{"formula": "TlClO2", "sg": "Cmcm", "xc": "DFT (r2SCAN)", "optical dielectric constant calculated with r2SCAN": 3.81}
{"formula": "Cs3KHBr5", "sg": "P6_3/m", "xc": "DFT (r2SCAN)", "optical dielectric constant calculated with r2SCAN": 2.87}
{"formula": "Mg2ZnAsN", "sg": "P4/mmm", "xc": "DFT (r2SCAN)", "optical dielectric constant calculated with r2SCAN": 12.01}
{"formula": "PbI2", "sg": "Fm-3m", "xc": "DFT (r2SCAN)", "optical dielectric constant calculated with r2SCAN": 6.63, "observed": "PbI2 (P-3m1): electronic permittivity 7.2 (single crystal, in the basal plane, 300 K, spectroscopic ellipsometry)"}
{"formula": "NaIn(CO3)2", "sg": "R-3", "xc": "DFT (r2SCAN)", "optical dielectric constant calculated with r2SCAN": 2.72}
{"formula": "KNbO3", "sg": "R-3", "xc": "DFT (r2SCAN)", "optical dielectric constant calculated with r2SCAN": 3.54, "observed": "KNbO3 (Amm2): electronic permittivity 4.5 (single crystal, at 1060 nm, square of refractive index at 1.06 um)"}
{"formula": "CaTeO3", "sg": "P2_1/c", "xc": "DFT (r2SCAN)", "optical dielectric constant calculated with r2SCAN": 3.43}
{"formula": "TeO3", "sg": "Fd-3m", "xc": "DFT (r2SCAN)", "optical dielectric constant calculated with r2SCAN": 3.35}
{"formula": "delafossite CuGaO2", "sg": "R-3m", "xc": "DFT (r2SCAN)", "optical dielectric constant calculated with r2SCAN": 5.47}
{"formula": "NaSmSe2", "sg": "R-3m", "xc": "DFT (r2SCAN)", "optical dielectric constant calculated with r2SCAN": 5.61}
{"formula": "CsAl3O5", "sg": "C2/c", "xc": "DFT (r2SCAN)", "optical dielectric constant calculated with r2SCAN": 2.50}
{"formula": "CaBeSiO4", "sg": "I-4", "xc": "DFT (r2SCAN)", "optical dielectric constant calculated with r2SCAN": 2.76}
{"formula": "CsNaS", "sg": "P4/nmm", "xc": "DFT (r2SCAN)", "optical dielectric constant calculated with r2SCAN": 3.60}
{"formula": "LiBTe2", "sg": "I-42d", "xc": "DFT (r2SCAN)", "optical dielectric constant calculated with r2SCAN": 7.24}
{"formula": "Cs2TeSeS", "sg": "Cc", "xc": "DFT (r2SCAN)", "optical dielectric constant calculated with r2SCAN": 5.24}
{"formula": "tetragonal ZrOS", "xc": "DFT (r2SCAN)", "optical dielectric constant calculated with r2SCAN": 9.22}
{"formula": "CaMgZr2N4", "sg": "P2/m", "xc": "DFT (r2SCAN)", "optical dielectric constant calculated with r2SCAN": 8.13}
{"formula": "Cs2GeSbAs", "sg": "C2/m", "xc": "DFT (r2SCAN)", "optical dielectric constant calculated with r2SCAN": 6.42}
{"formula": "TlSH", "sg": "P2_1/m", "xc": "DFT (r2SCAN)", "optical dielectric constant calculated with r2SCAN": 6.95}
{"formula": "BaSrTi2O6", "sg": "R3m", "xc": "DFT (r2SCAN)", "optical dielectric constant calculated with r2SCAN": 5.38, "observed": "Ba0.5Sr0.5TiO3 (alloy, Pm-3m): electronic permittivity 5.48 (298 K, square of refractive index, film deposited at 50% OMR, refractive index squared)"}
{"formula": "Ga3AsSe2", "sg": "P3m1", "xc": "DFT (r2SCAN)", "optical dielectric constant calculated with r2SCAN": 8.10}
{"formula": "SrPoO3", "sg": "Pnma", "xc": "DFT (r2SCAN)", "optical dielectric constant calculated with r2SCAN": 6.97}
{"formula": "SrCdSbBr", "sg": "P-3m1", "xc": "DFT (r2SCAN)", "optical dielectric constant calculated with r2SCAN": 6.98}
{"formula": "CsSbF6", "sg": "R-3", "xc": "DFT (r2SCAN)", "optical dielectric constant calculated with r2SCAN": 2.03}